DFT results

Within PBEsol, Ca3Co2O6 in R-3c, rhombohedral is found to have an electronic density of states near the Fermi level (within about 0.4 eV) of 0.477 states/eV per atom, a near-E_F spin polarization of -62.71 % and a largest single-site spin moment (m_max) of 2.697 Bohr magnetons. As measured, it has an ordered moment of 5.25 μB (trigonal, single crystal, for Co, magnetometry).
Within HSE06, CuAg3Mo2Te8 in F222 (-1% biaxial strain in the (010) plane) is found to have a computed band gap of 0.4 eV.
CaO3Zn2 in Pmmn, orthorhombic was studied in HSE06, where its computed band gap equals 3.4 eV.
Within HSE06, LaSeO in Cmce is found to have an energy at which optical absorption first reaches 10 per micrometre of 2.903 eV, a spectral reflectance at 589 nm of 21.92 %, a refractive index n (λ = 589 nm) of 2.761, a k at 589 nm of 0.001, a refractive index n (λ = 193 nm) of 2.417 and a k at 193 nm of 1.155.
CoMoNi2 in P4/mmm, tetragonal was studied in MS1, where its electronic density of states near the Fermi level (within about 0.2 eV) equals 1.385 states/eV per atom and its mean Fermi speed equals 2.114 10⁵ m/s.
PdAuIn in I4mm (-2.25% uniaxial strain along [001]) was studied in r2SCAN, where its a equals 3.510 Å, its cell length c equals 8.633 Å, its density ρ equals 13.06 g/cm3, its average nearest-neighbor distance equals 2.840 Å, its smallest first-neighbour distance of gold equals 2.842 Å and its first-shell Au bond distance (max.) equals 2.887 Å.
CoSi2Zr2 in Immm, orthorhombic was studied in r2SCAN, where its computed band gap equals 0.0 eV.
Within HISS, RbNaIrF6 in P312 is found to have a net magnetization of 0.1 μB/atom.
Co4AgCu in Amm2 was studied in PET-OMat-S (machine-learned potential), where its formation energy equals 0.3 eV atom⁻¹.
Ni2PtTi in P4/mmm, tetragonal was studied in PBEsol, where its density ρ equals 11.96 g/cm3, its average nearest-neighbor distance equals 2.603 Å, its a equals 3.691 Å, its cell length c equals 3.672 Å and its avg. NN distance at the Ni site (12 neighbors) equals 2.605 Å.
Al2Te3 in I41md was studied in MACE-MPA-0 (machine-learned potential), where its atomic volume equals 36 A^3/atom.
Hg2U in P6/mmm, hexagonal was studied in BEEF-vdW (remark: without LO-TO splitting), where its maximum zone-center phonon frequency (no LO-TO splitting) equals 106 cm^-1.
Pd4PtTe in C2/m was studied in PBEsol+DMFT, where its largest long-lived d-shell local moment in the paramagnetic state equals 0.040 Bohr magnetons, its largest instantaneous d-electron local moment equals 0.685 Bohr magnetons and its mass enhancement factor equals 1.050.
Within HSE06, Fr2LiNaSe2 in P-4m2, tetragonal (+3% uniaxial strain along [100], other dimensions held) is found to have an energy at which optical absorption first reaches 10 per micrometre of 3.814 eV, a spectral reflectance at 589 nm of 13.04 %, a refractive index n (λ = 589 nm) of 2.130, a k at 589 nm of 0.000, a refractive index n (λ = 193 nm) of 1.623 and a k at 193 nm of 1.415.
Ca4S5Zn in R-3m, rhombohedral (on the lattice of Ca4ZnSe5) was studied in mBJ, where its computed lowest direct bandgap equals 3.570 eV.
Hg2MgSTe2 in Cm, monoclinic (at 1.5 GPa) was studied in HSE06, where its computed lowest direct bandgap equals 0.917 eV.